## γ-N4Si3 in Fd-3m
optB86b-vdW results
volume per atom: 8.4 Å3/atom
experiment: N4Si3 (P63/m): volume = 10.39 Å³/atom (150 K, diffraction)

## Ba3NiO9Sb2 in P63mc
B3LYP results
m_spin(Ni): 1.67 μB

## CrOCl in Pmmn
r²SCAN+D4 results
theoretical electronic band gap: 1.56 eV
experiment: band gap = 3.2 eV

## CHf2In MAX phase
BEEF-vdW results
enthalpy of formation: -0.67 eV atom⁻¹

## Ca-Bi compound CaBi2 in Cmcm
optB86b-vdW results
volume per atom: 30.4 Å3/atom
experiment: volume = 30.82 Å³/atom (diffraction)

## orthorhombic ZnGeN2 in Pna21, on the r2SCAN structure
G₀W₀@HSE06 results
theoretical electronic band gap: 3.78 eV
experiment: band gap = 3.2 eV

## zinc oxide (ZnO)
HSEsol results
maximum phonon frequency at Γ with the non-analytical term correction: 599 cm^-1
experiment: zone-centre LO phonon = 584 cm⁻¹ (wurtzite, E1, Raman)

## rock-salt ClRb
r²SCANh results
characteristic Debye temperature Θ: 174 K
experiment: Debye temperature = 161 K (NaCl structure, 298 K, from Debye-Waller factors, X-ray/neutron diffraction or Mossbauer)